UFeSi [#62], (010) surface, 5.8 Å thick layer | LDA | density of states within about 0.2 eV of the Fermi level: 1.844 states/eV per atom
Pd₄Au₃Sn₂ [#12], (010) surface, 4.1 Å thick layer | WC (remark: doubtful) | density of states within about 0.2 eV of the Fermi level: 0.446 states/eV per atom
Zn₃Hg₂Se₂Te₃ [#8] | PET-OMAD-S (machine-learned potential) | shear modulus (Hill average): 18.77 GPa | Young's modulus (Hill average): 49.94 GPa | highest zone-centre vibration of the computed cell: 206.3 cm⁻¹ | Poisson's ratio (Hill average): 0.330 | longitudinal speed of sound in a polycrystal: 3.321 km/s | transverse speed of sound in a polycrystal: 1.672 km/s
TaPt [P4/mmm], (110) surface, 5.9 Å film | LDA | density of states within about 0.2 eV of the Fermi level: 0.780 states/eV per atom
La₂IrGe₃ [#191], Ir-site Cu, 1/4 substitution | GGA-PBEsol | substitution energy: 0.5 eV
CaZrAs₂O₈ [#12] | BEEF-vdW | calculated band gap: 2.9 eV
La3Ta2N6 [I4/mmm], (101) surface, 4.0 Å film | HISS | density of states within about 0.2 eV of the Fermi level: 0.469 states/eV per atom
HgZn₃S₄ [#215], S-site As, 1/16 substitution | HSE | calculated widest gap near the Fermi level: 1.583 eV | calculated gap between filled and empty levels: 0.000 eV
TaRh [P2/m], (001) surface, 4.5 Å film | r2SCAN+SOC | work function: 4.6 eV
V₈Ni [#139], (100) surface, 8.7 Å thick layer | r²SCAN (remark: doubtful: the cells may be in different spin or electronic states, so their differences needn't come from the stated change) | density of states within about 0.2 eV of the Fermi level: 1.370 states/eV per atom
Li₆P₂Te₇Se [#6] | BLYP | mean electron mass: 0.78 m_e
GaTaO₄ [#12], (110) surface, 7.2 Å thick layer | SCAN | ionization energy: 7.4 eV
Cu₂HgGeSSe₃ [#8] | PET-MAD-S 1.6 (machine-learned potential) | bulk modulus: 60 GPa
Ag₃CuAl₂ [#99], (110) surface, 10.7 Å thick layer | HSEsol | calculated band gap: 0.0 eV
SnO₂ [#227] | r²SCAN | longitudinal speed of sound in a polycrystal: 5.597 km/s | transverse speed of sound in a polycrystal: 3.253 km/s | elastic Debye temperature: 436.7 K; vs experiment: SnO2 (P42/mnm): Debye temperature 555 K (single crystal, from elastic constants, from ultrasonic elastic constants); SnO2 (rutile, P42/mnm): longitudinal speed of sound 7.02 km/s, transverse speed of sound 3.84 km/s
BaPt3 [R-3m], (11-20) surface, 4.5 Å film | HSE | work function: 4.3 eV
Mg₂IrAl₃ [#194], neutral Ir-on-Al antisite defect, vs. pure elements, 36 atoms/cell | OFR2 (remark: doubtful: it includes the strain energy of another functional's geometry) | defect formation energy: -0.9 eV
Fe₃Co₂Pt₃Ni₄ [#6], neutral vacancy on the Ni sublattice (next to 3 Co, 4 Fe, 3 Ni and 2 Pt), 24-site supercell | GGA-PBEsol | density of states within about 0.4 eV of the Fermi level: 0.907 states/eV per atom | spin polarisation near the Fermi level: -43.84 % | net spin moment of the cell: 30.52 μB | largest spin moment on one atom: 2.927 μB
La₂Pt₄InSi₃ [#21], Si-site Ge (4-fold site), 1/9 substitution | HSE | density of states within about 0.4 eV of the Fermi level: 0.391 states/eV per atom
Cs₂K₂HgAs₂ [#166], neutral vacancy on the Cs sublattice, 28-site supercell | DD-r2SCANH (remark: doubtful) | net spin moment of the cell: 1 μB
IrGe4 [Ccce], (001) surface, 5.7 Å film | optB88-vdW | density of states within about 0.2 eV of the Fermi level: 0.489 states/eV per atom
SrIr₂B₂ [#70] | optB88-vdW | density of states within about 0.4 eV of the Fermi level: 0.191 states/eV per atom
Ru7Rh2Pt5 [P3m1] | r²SCAN | density of states within about 0.4 eV of the Fermi level: 1.159 states/eV per atom
pseudobrookite-type Al₂TiO₅, O-site Se (next to 2 Al and 1 Ti), 1/30 substitution | GGA-PBEsol | substitution energy: 5.8 eV
ScIrO₄ [#14], (001) surface, 10.6 Å thick layer | MS-PBEl | calculated band gap: 0.0 eV
Zr₂TiNi₄Sb₄ [#121], neutral Ti-on-Zr antisite defect, vs. pure elements, 33 atoms/cell | r²SCAN | defect formation energy: 0.4 eV
BaIrGa₂ [#194], (10-10) surface, 3.7 Å thick layer | r²SCAN | mean distance to the nearest neighbour: 2.704 Å | distance between the film's outermost nuclei: 2.512 Å | shortest distance between two atoms: 2.509 Å
MgHgSe₂ [#122], Mg-site Ag, 1/10 substitution | AM05 (remark: doubtful: it includes the strain energy of another functional's geometry) | substitution energy: 3.0 eV
MnVSe₃ [#6], neutral vacancy on the Mn sublattice, vs. pure elements, 30 atoms/cell | r2SCAN+rVV10 (remark: doubtful: the cells may be in different spin or electronic states, so their differences needn't come from the stated change) | defect formation energy: 2.0 eV
Y2AuP2O [C2/m], S substituting for O, 1 in 6 | GGA-PBEsol | substitution energy: 3.3 eV
Nb₂C [#164], Nb-site Pb, 1/18 substitution | optB88-vdW (remark: doubtful: it includes the strain energy of another functional's geometry) | substitution energy: 3.7 eV
Zr₂Pd₉Ga [#123], Zr-site Hf, 1/4 substitution | r²SCAN | substitution energy: -0.1 eV